Computed values

| Formula | Symmetry | System | Method | Remark | Result | lab value |
|---|---|---|---|---|---|---|
| Gd2Zn6Si3 | P-62m | - | PBE+U | - | volume per atom 17.8 Å³/atom | - |
| LaGdCuO4 | I4mm | biaxial ε∥ = -1.5%, (001) plane | PBE | - | a-axis length 3.904 Å; c-axis length 12.43 Å; ρ 7.428 g/cm^3; average nearest-neighbor distance 2.152 Å; minimum first-shell distance around Cu 1.952 Å; largest Cu–ligand distance in the first coordination shell 1.952 Å | - |
| HgZnTe2 | P3m1 | +0.5% uniaxial strain along [0001] | Stillinger-Weber (force field) | - | E_strained − E_unstrained 0.122 meV per atom; axial stress under uniaxial loading (tensile positive) 0.253 GPa | - |
| PtIr3GeSi3 | Pm | - | PET-OMat-S (machine-learned potential) | - | lowest zone-center optical phonon frequency (negative if imaginary) 68.09 1/cm | - |
| hexagonal-diamond germanium | - | uniaxial strain ε = +2.4% along [11-20] | PET-OMat-S (machine-learned potential) | without LO-TO splitting | highest phonon wavenumber at q = 0 (without LO–TO splitting) 274 1/cm | unstrained Ge (4-layer polytype, P63/mmc): highest zone-centre phonon 299 cm⁻¹ (powder, Raman) |
| lutetium orthotantalate | I-4m2 | - | PBE | - | theoretical lowest direct band-gap energy E_dir 3.012 eV | - |
| Ca2Cl3Br | P-6m2 | - | PBEsol+D3(BJ) | doubtful | hole conductivity effective mass (directional harmonic mean) 3.284 m_0 | - |
| Sr2Cu3InO7 | Pmmm | at p = 8 GPa | r²SCAN | - | theoretical bandgap 0.00 eV | - |